Simulation summary

compound  symmetry  system  theory  remark  result  experiment
marcasite-type osmium diantimonide  -  T/K = 300  DFT-r2SCAN  -  κ_L along a in a single 100 nm grain 13 W m⁻¹ K⁻¹; κ_L along b in a single 100 nm grain 14 W m⁻¹ K⁻¹; c-axis κ_ph within one 100 nm crystallite 14 W m⁻¹ K⁻¹  -
Y2Mn2O7  Fd-3m  -  PBEsol+U  -  frequency of the strongest IR mode 453 1/cm; intensity of the strongest IR band 6431 km/mol; sum of infrared (IR) band intensities 11701 km/mol; ω_LO,max 665 1/cm  -
cadmium selenite (CdSeO3)  Pnma  -  DFT-r2SCAN  -  volume 13.6 Å3/atom  volume = 13.43 Å³/atom (298 K, diffraction)
yttrium oxide chloride (YOCl)  R-3m  T/K = 300  r²SCAN+rVV10  -  median heat-carrier speed in the most thermally conductive direction 2.7 km s⁻¹; median relaxation time τ of the heat carriers in the direction of maximum thermal conductivity 14 ps  -
Pd5InS  P4/mmm  -  DFT-r2SCAN  -  ω_p (E ∥ a) 3.1 eV; Drude plasma energy ħω_p in the c direction 3.4 eV  -
ordered Mg0.5Cd0.5Se  P3m1  -  DFT-r2SCAN  -  Frohlich mass (hole) 0.91 mₑ; Fröhlich effective mass for electrons 0.16 mₑ  -
SnIrS  P21/c  at 600 K  DFT-r2SCAN  -  median MFP of heat-carrying phonons 41 nm; median group velocity of heat-carrying phonons 2.3 km s⁻¹; median phonon lifetime (heat-carrying modes) 16 ps  -
PbZrO4  I41md  -  DFT-r2SCAN  signs depend on the cell's orientation  electro-optical coefficient r13 2.04 pm/V; electro-optical coefficient r51 -1.28 pm/V; electro-optical coefficient r33 0.20 pm/V  -
lithium manganese orthosilicate (Li2MnSiO4)  Pc  -  r²SCAN+U  -  r.m.s. amplitude of vibration of lithium parallel to the a axis at 298 K 0.108 Å; u_rms(Li) along b at 298 K 0.106 Å; r.m.s. amplitude of thermal vibration of Li along the c-axis at T = 298 K 0.105 Å; r.m.s. amplitude of vibration of manganese parallel to the a axis at 298 K 0.093 Å; u_rms(Mn) along b at 298 K 0.082 Å; r.m.s. amplitude of thermal vibration of Mn along the c-axis at T = 298 K 0.091 Å  -
Ba2MgZrS5  Cmc21  -  r²SCAN and r²SCAN+rVV10  -  refractive index for polarisation parallel to the a-axis 2.469; refractive index for light polarized along the b axis 2.404; index of refraction for c-polarized light 2.234  -
ZrP2S6  P42/m  -  r²SCAN with spin–orbit coupling  -  intrinsic thermopower at 900 K with a scattering rate proportional to the density of states -620 μV K⁻¹  -
In4SiS4  Cc  -  r²SCAN+rVV10 and r²SCAN  -  maximum energy harvesting figure of merit 1.4 GPa  -
YPtP  P-6m2  -  DFT-r2SCAN  -  rms vibrational amplitude of yttrium along a single axis at T = 298 K 0.080 Å; rms vibrational amplitude of platinum along a single axis at T = 298 K 0.079 Å; rms vibrational amplitude of phosphorus along a single axis at T = 298 K 0.083 Å  -
CuIn5Se4S4  P-42m  at 600 K  r²SCAN+rVV10  -  κ_L along a in a single 100 nm grain 1.3 W m⁻¹ K⁻¹; κ_L along b in a single 100 nm grain 1.3 W m⁻¹ K⁻¹; c-axis κ_ph within one 100 nm crystallite 0.90 W m⁻¹ K⁻¹  -
RuSbO4  I41md  -  DFT-r2SCAN  -  ΔE_hull 0.0 meV atom⁻¹; atomization energy per atom 4.72 eV atom⁻¹; ρ 7.04 g/cm³; formation energy per atom including spin-orbit coupling -1.348 eV atom⁻¹  -
Ca3Al2Si2  Immm  -  HSE06 with spin–orbit coupling  -  intrinsic carrier concentration at room temperature 2.9e+21 per cm³; intrinsic carrier concentration at 600 K 2.9e+21 per cm³; intrinsic carrier concentration at 900 K 2.9e+21 per cm³  -
Ba3Sc2O5S  P4/mmm  -  DFT-r2SCAN  -  volume 17.9 Å3/atom  -
Ba2CuGaS4  P21/m  T/K = 300  DFT-r2SCAN  -  κ_lat 0.81 W m⁻¹ K⁻¹; κ_lat without phonon-isotope scattering 0.81 W m⁻¹ K⁻¹; lattice thermal conductivity at a crystallite size of 100 nm 0.68 W m⁻¹ K⁻¹; phonon thermal diffusivity D_ph 0.51 mm²/s; constant-volume volumetric heat capacity ρc_v 1.59 MJ/(m³ K); mode-heat-capacity-weighted average anharmonic linewidth as a percentage of frequency 6.9  -
ErCo2B2  I4/mmm  -  DFT-r2SCAN  -  median phonon energy weighted by contribution to the resistivity at 77 K 14 meV  -
yttrium francisite (YCu3O2(SeO3)2Cl)  -  -  DFT-r2SCAN  without LO-TO splitting  highest phonon wavenumber at q = 0 (without LO–TO splitting) 821 1/cm  -
LiTcO4·3H2O  P63mc  -  r²SCAN+rVV10 and r²SCAN  -  average longitudinal optical (LO) phonon energy 67 meV  -
distrontium cerium oxide (Sr2CeO4)  Pbam  T/K = 300  DFT-r2SCAN  -  100 × F_cubic/F_harmonic at classical thermal displacements 16; four-phonon scattering as a percentage of all scattering of heat-carrying phonons 6; 100 × κ_C/(κ_P + κ_C) 5  -
Co3InN  Pm-3m  -  DFT-r2SCAN  -  absolute Raman scattering efficiency of the strongest line 0 ×10⁻⁹ per cm per sr; Raman scattering efficiency dS/dΩ summed over all modes 0 ×10⁻⁹ per cm per sr  -
defect chalcopyrite magnesium gallium selenide  -  holes  HSE06 with spin–orbit coupling  -  peak τ-scaled power factor σS²/τ at room temperature 10 ×10¹⁰ W/(m K² s); peak τ-scaled power factor σS²/τ at 600 K 28 ×10¹⁰ W/(m K² s); peak τ-scaled power factor σS²/τ at 900 K 43 ×10¹⁰ W/(m K² s)  -